Simulation summary

MnAgK₂Br₆ (P2₁/c) was studied in r²SCAN+U, where its V/N equals 29.4 Å^3/atom.
TiSr₃O₅ (P4/mmm) was studied in r²SCAN, where its V/N equals 14.6 Å^3/atom.
Within r²SCAN, Ti₃Mn₂LiO₈ (R3m) is found to have a V/N of 11.1 Å^3/atom.
La2ICl2 (C2/m) was studied in r²SCAN+rVV10, where its V/N equals 33.0 Å^3/atom.
Within r²SCAN, NbC (P63/mmc) is found to have a V/N of 11.9 Å^3/atom. In experiments on NbC (Fm-3m), the volume is 11.16 Å³/atom (diffraction).
Within r²SCAN, BeNbSi (P4/nmm) is found to have a V/N of 13.0 Å^3/atom.
ZrMnSbN (P4/nmm) was studied in r²SCAN+rVV10, where its V/N equals 18.1 Å^3/atom.
Within r²SCAN, Co2OsPd2 (P63/mmc) is found to have a V/N of 13.3 Å^3/atom.
Rh2MnGe (I4/mmm) was studied in GGA-PBE, where its V/N equals 13.9 Å^3/atom.
Within r²SCAN+U, VNaCs₂F₆ (R3̄m) is found to have a V/N of 17.2 Å^3/atom.
Within r²SCAN, VOsRuO₆ (P4₂nm) is found to have a V/N of 10.4 Å^3/atom.
VCu₂NaSe₄ (P1) was studied in r²SCAN+rVV10, where its V/N equals 23.5 Å^3/atom.